DFT results

With r²SCAN, we obtain for SrN6 (Fddd, #70) a formation energy per atom of -0.23 eV atom⁻¹. Measurements on it find a formation enthalpy of 8.8 kJ/mol (298 K).
Calculations on Ag3TiF7 (R3m) (+1% uniaxial strain along [11-20]) with HSE06 yield a calculated direct band gap of 3.458 eV.
Calculations on Ti4W5 (P-3m1, #164) with PET-OMat-S (machine-learned potential) yield a C44 of 24.98 GPa, a polycrystalline Poisson's ratio ν (Hill average) of 0.419, a v_L (polycrystal) of 4.154 km/s, a transverse sound velocity v_t of the polycrystalline aggregate of 1.552 km/s and a Debye temperature derived from elastic moduli of 207.3 K.
With r²SCAN, we obtain for In2Ga2BAs5 (I-4m2, #119) (uniaxially strained by +4.5% along [110]) a calculated energy gap of 0.00 eV.
Calculations on InAu2Sb (P1, #1) with PBEsol yield a V/N of 21.4 Å3/atom.
Calculations on Cd2Ge2AsP2Sb (C2) with PET-OMat-S (machine-learned potential) yield a V/N of 26.1 Å3/atom.
Calculations on AgZnSO4F (C2/c, #15) (at the lattice parameters of NaZnSO4F) with BEEF-vdW yield a calculated direct band gap of 2.784 eV.
With HSE06, we obtain for Ga2Al3P5 (I-4m2, #119) a calculated energy gap of 2.25 eV.
Calculations on Ga5N2PAs2 (R3m, #160) with r²SCAN yield a mass per unit volume of 5.306 g/cc, an average nearest-neighbor distance of 2.152 angstrom, an a-axis length of 3.661 angstrom, a c of 45.09 angstrom and an average distance from the Ga site to the atoms in its nearest-neighbour shell of 2.233 angstrom.
Calculations on Co4AlIn2Ge (Pmmm, #47) with PBEsol+SOC yield a net magnetic moment μ of 0.24 μB per atom.
With PBEsol on HSE06 bands + spin-orbit coupling, we obtain for CaPbSe2 (R-3m, #166) an isotropically averaged electron mobility μ_e at 300 K of 136.0 cm2/V·s, a basal-plane component of the electron mobility tensor at 300 K of 157.3 cm2/V·s, an electron mobility parallel to c at 300 K of 93.49 cm2/V·s, a hole mobility μ_h at 300 K (averaged over directions) of 101.6 cm2/V·s, a basal-plane μ_p at 300 K of 98.05 cm2/V·s and a c-axis hole mobility at 300 K of 108.8 cm2/V·s.
With optB88-vdW, we obtain for beta-selenium dioxide (-0.8% isotropic strain within the (001) plane) an energy difference ΔE with respect to the unstrained lattice of 0.541 meV per atom and a direction-averaged in-plane stress σ_ip (positive for tension) of -0.627 GPa.
Calculations on ScNi4In (Cmmm) with r²SCAN+rVV10 yield a DOS within ~0.2 eV of E_F of 0.738 states/eV per atom.
With PBEsol, we obtain for Na8SeO3 (Pm-3m) a static dielectric constant κ of 9.5.
Calculations on PdAuIn2 (P-3m1, #164) (+1.5% isotropic strain within the (0001) plane) with r²SCAN yield a lowest zone-centre optic mode frequency (negative when imaginary) of 81.62 cm⁻¹.
Calculations on ZnHfO3 (R-3, #148) with PBEsol yield an average electron effective mass of 0.39 m₀.
With PET-OMat-S (machine-learned potential), we obtain for MnZn5 (Cmmm, #65) a V/N of 14.3 Å3/atom.
Calculations on Al3PSb2 (I-4m2) with LDA yield a calculated energy gap of 0.77 eV.
With PBEsol0, we obtain for CuRhS2 (P-3m1, #164) a calculated energy gap of 1.61 eV.
With HSE06, we obtain for Cd2Zn3S2Se3 (Imm2, #44) (+1.5% isotropic strain within the (001) plane) a calculated direct band gap of 2.039 eV.
Calculations on Ge5C3 (R3m, #160) (at the lattice parameters of Si5C3) with r²SCAN yield a DOS within ~0.2 eV of E_F of 0.159 states/eV per atom.
With HSE06, we obtain for NaLiZnS2 (P3m1) a calculated direct band gap of 3.120 eV. Experimentally, NaLiZnS2 (alloy, P-3m1) has a band gap of 3.41 eV (UV-Vis transmission).
With PET-OMAD-S+D3(BJ) (machine-learned potential), we obtain for N3Cl (chlorine azide) (Cmc21, #36) (remark: doubtful: it relaxed to a cell whose proportions differ from the given one's by over 8%) a lowest zone-centre optic mode frequency (negative when imaginary) of 64.19 cm⁻¹.
With HSE06, we obtain for Zr2AgAl (Pmm2, #25) (at the lattice parameters of Zr2AgIn) a calculated energy gap of 0.00 eV.